Formula; Space group; Case; Method; Remark; Result; experiment
(0001) MgPd4Sn2 surface; R-3m, rhombohedral; thickness t = 7.2 Å; PET-OMAD-S (machine-learned potential); -; surface energy 0.75 J/m²; -
L12 TaIr3; Pm-3m, cubic; Pd_Ir center, sublattice concentration 1/24; MS-PBEl; doubtful: it includes the strain energy of another functional's geometry; ΔE_sub 0.53 eV; -
orthorhombic calcium tin oxide; -; Se_O center (next to 2 Ca and 2 Sn), sublattice concentration 1/24; r2SCAN+D3(BJ); -; "computed width of the largest electronic gap close to EF 2.433 eV; computed E_LUMO − E_HOMO 2.433 eV"; undoped CaSnO3 (Pnma): band gap = 4.4 eV (powder, diffuse reflectance)
Al3PAsSb; P1; neutral P vacancy (site 1 of 2), 48-atom cell; DD-PBE0; -; "computed width of the largest electronic gap close to EF 0.634 eV; computed E_LUMO − E_HOMO 0.634 eV; M_tot per cell 1 μB; largest atomic spin magnetic moment 0.140 μB"; -
Bi4Ta2O11; P-1, triclinic; -; DFT-HSE06; -; ΔHf -1.93 eV atom⁻¹; -
nickel; -; Pb_Ni center, sublattice concentration 1/27; DFT-HSE06; doubtful: it includes the strain energy of another functional's geometry; ΔE_sub -0.16 eV; -
ScGeO; -; (100) film, about 7 Å thick (on the ordered crystal's own axes); HISS; -; computed Eg 0.00 eV; -
In6Ga2TeSe7; -; sheet; AM05; doubtful; VBM depth below vacuum 5.60 eV; -
LuTaO4; I41/a; -; DFT-PBEsol; -; ΔHf -3.30 eV atom⁻¹; -
La2Ir5B4; Fmmm, orthorhombic; Co_Ir center (site 2 of 3), sublattice concentration 1/15; DFT-PBEsol; -; density of states N(E) averaged over approximately EF ± 0.4 eV 0.307 states/eV per atom; -
Ni3Sn-type La3Al; P63/mmc; (0001) surface, 8.1 Å film; DFT-PBEsol; -; electron work function 3.31 eV; -
ZrTi3CrC5; R3m, rhombohedral; Ti_Cr× center, 40-atom cell, chemical potentials of the pure elements; DFT-PBEsol; -; ΔEf -1.95 eV; -
ordered TaW0.5Mo0.5; Fm-3m, cubic; -; MS1; -; density of states N(E) averaged over approximately EF ± 0.4 eV 0.729 states/eV per atom; -
(110) YSc2Pd3 surface; P4/mmm, tetragonal; thickness t = 9.4 Å; PET-OMAD-S (machine-learned potential); -; surface energy 1.10 J/m²; -
Mn3Zn2Ga2; C2/m, monoclinic; -; DFT-PBEsol; -; "polycrystalline longitudinal elastic wave velocity vl 4.681 km s⁻¹; polycrystalline shear wave velocity 2.386 km s⁻¹; Debye temperature from elastic constants 337.4 K"; -
AgTl2VCl6; -; (10-10)-cut slab, with a thickness of about 12 Å, orientation given in the ordered crystal's own axes; DFT-PBEsol; -; "cell parameter a 6.463 angstrom; b-axis length 6.876 angstrom; mean nearest-neighbor separation 2.533 angstrom; thickness between the outermost atoms 9.782 angstrom"; -
Nb3S4; P63/m, hexagonal; Br_S center (6-fold site), 12.5% Br-doped; r2SCAN+rVV10+SOC; -; density of states N(E) averaged over approximately EF ± 0.4 eV 0.319 states/eV per atom; -
Zr5Te6; P-3m1, trigonal; Ru_Zr center (site 1 of 4), sublattice concentration 1/15; PET-OMat-S (machine-learned potential); -; ΔE_sub 3.06 eV; -
MnFe2Ni9; Cmmm, orthorhombic; -; DFT (LDA); -; "density of states N(E) averaged over approximately EF ± 0.4 eV 0.894 states/eV per atom; spin polarisation in the vicinity of the Fermi level -30.35 %; largest atomic spin magnetic moment 3.245 μB"; -
BaBi2O6; P-31m; (11-20) surface, 8.4 Å film; DFT-HSE06; -; "mean nearest-neighbor separation 2.103 angstrom; distance between the top and bottom atomic planes of the slab 7.624 angstrom; shortest interatomic distance 1.937 angstrom"; -
Ru7IrSi8; Fmmm; neutral Ir-on-Si antisite (next to 8 Ru), 32-atom cell, from the pure elements; DFT-HSE06; doubtful: it includes the strain energy of another functional's geometry; ΔEf 2.95 eV; -
Rb2Ag2ZrS2Se2; C2, monoclinic; La_Zr center, sublattice concentration 1/4; DFT-HSE06; doubtful: it includes the strain energy of another functional's geometry; ΔE_sub 2.03 eV; -
(001) nickel(II) tungstate surface; P21/c, monoclinic; thickness t = 10.0 Å; HSEsol; -; computed Eg 3.20 eV; bulk NiWO4 (wolframite, P2/c): band gap = 2.97 eV
Co2HfSi2; I4/mmm, tetragonal; Ag_Co center, sublattice concentration 1/10; r2SCAN+rVV10; -; ΔE_sub 2.62 eV; -